Computed values

At the GGA-PBE level, a two-dimensional (2D) nanosheet of WS2 shows a calculated E_gap of 1.83 eV.
According to r²SCAN, Te (Pm-3m) (P = 4 GPa) has a volume of 30.4 Å³/atom. In experiments on Te (P3121) at ambient pressure, the volume is 34.00 Å³/atom (diffraction).
According to HSE06@PBE, W2MoO9 (P-3m1) (uniaxially strained by +1.6% along [0001]) has a calculated smallest valence-to-conduction band gap at the same k-point of 2.138 eV.
At the rev-vdW-DF2 level, WAsI (Pm) ((001) in-plane biaxial strain of -4.5%, no out-of-plane cell relaxation) shows a mean density of states in a window of roughly ±0.4 eV centred on E_F of 0.489 states/eV per atom, a strain-induced change in total energy of 54.96 meV atom⁻¹ and an average in-plane normal stress (+ tensile, − compressive) of -9.500 GPa.
According to LDA, ordered Na0.25Li1.75O (R-3m) has an average electron effective mass of 0.48 m0.
According to rev-vdW-DF2, SnZnS2 (R3m) has a formation energy from the elements of -0.56 eV atom⁻¹.
According to PET-OMAD-S (machine-learned potential), CoNiAl2 (P4/mmm) (P = 6 GPa) (remark: without LO-TO splitting) has an ω_max(Γ) of 396 1/cm.
At the r²SCAN level, buetschliite (K2CaC2O6) ((0001) in-plane biaxial strain of +3%, no out-of-plane cell relaxation) shows a mean nearest-neighbour (NN) spacing of 1.684 Å, a shortest K–neighbor distance in the first coordination shell of 2.894 Å and a longest K–neighbour distance in the first coordination sphere of 3.124 Å.
At the PW91 level, 3C-SiC (F-43m) (remark: without LO-TO splitting) shows an ω_max(Γ) of 774 1/cm. Experiment gives SiC (F-43m) a highest zone-centre phonon of 797.5 cm⁻¹ (3C (zinc blende), 292 K, FTIR reflectance).
At the optB88-vdW level, post-perovskite CaIrO3 shows a volume of 11.5 Å³/atom. In experiments on it, the volume is 11.29 Å³/atom (2 K, diffraction).
According to GGA-PBEsol, Ga4Al2SbPAs4 (C2) (-2% biaxial strain parallel to (001)) has a reciprocal of the direction-averaged inverse hole effective mass of 0.129 m0, a strain-induced change in total energy of 6.788 meV atom⁻¹ and an average in-plane normal stress (+ tensile, − compressive) of -2.332 GPa.
According to GGA-PBEsol, Pb2ZrSnO6 (P4/mmm) (at 4 GPa) (remark: doubtful) has a reciprocal of the direction-averaged inverse hole effective mass of 1.562 m0.